First-principles data

compound, symmetry, system, functional, remark, result, observed
Cu3AsS4, "Pmn21, No. 31", -0.8% (001) biaxial strain, PBEsol0, -, calculated band gap 1.76 eV, "unstrained Cu3AsS4 (Pmn21): band gap = 1.28 eV (powder, diffuse reflectance absorption edge)"
KScRu2O6, "Amm2, No. 38", -, GGA-PBE, -, volume 12.2 Å³ per atom, -
PbTi2SnO6, "P4mm, No. 99", -0.75% (110) biaxial strain, r²SCAN, -, strain normal to the (110) plane 0.577 %, -
Bi2FeAlO6, P4/mmm, -, GGA-PBE, -, volume 11.2 Å³ per atom, -
CoNiSi, "F-43m, No. 216", -, SevenNet-l3i5 (machine-learned potential), -, shear modulus (Hill average) 12.94 GPa; Young's modulus (Hill average) 37.91 GPa; elastic constant C11 190.6 GPa; elastic constant C12 170.9 GPa; elastic constant C44 15.58 GPa, -
NbSn2S6, "P-3m1, No. 164", under 6 GPa, rVV10, -, change in volume -10.62 %, -
Cr3V2N5, "R-3m, No. 166", under 15 GPa, GGA-PBEsol, -, volume 8.1 Å³ per atom, -
RuCo2NiSi8, "Cm, No. 8", -, MACE-MPA-0 (machine-learned potential), -, formation energy -0.41 eV per atom, -
Sc2InBN4, "P3m1, No. 156", -, GGA-PBE, -, density 4.294 g/cm³; mean distance to the nearest neighbour 1.920 Å; lattice constant a 3.419 Å; lattice constant c 10.37 Å; mean distance from the B site to its 4 nearest neighbours 1.878 Å, -
CsTaTe3, "P63/mmc, No. 194", -, SevenNet-0 (machine-learned potential), -, lowest optical phonon at the zone centre (negative if imaginary) -38.52 cm⁻¹, -
ScTaO4, P21, on the lattice of YTaO4, GGA-PBEsol, -, elastic Debye temperature 471.9 K, -
Mg3S2Se, "P3m1, No. 156", -, MACE-MPA-0 (machine-learned potential), -, volume 24.6 Å³ per atom, -
CdSnP2, "P3m1, No. 156", -, PBE+D3(BJ), -, density of states within about 0.2 eV of the Fermi level 0.139 states/eV per atom, -
RuCoNi2, F-43m, -, LDA (VWN), -, density of states within about 0.2 eV of the Fermi level 1.974 states/eV per atom; mean Fermi velocity 1.382 10⁵ m/s; spin polarisation near the Fermi level 4.06 %; largest spin moment on one atom 1.495 μB, -
B1 CaS, -, -, GGA-PBEsol, -, density 2.672 g/cm³; mean distance to the nearest neighbour 2.819 Å; lattice constant a 5.639 Å; mean distance from the S site to its 6 nearest neighbours 2.819 Å, "density = 2.58 g/cm³ (oldhamite, 298 K), a = 5.69 Å (cubic)"
ordered W0.25Mo0.75S0.75Se1.25, "P3m1, No. 156", shear strain of +3% between the [0001] and [1-100] directions, PBE+D3(BJ), doubtful: the gap is so narrow that the bands may be inverted, hole mass (harmonic mean over directions) 1.139 m_e, -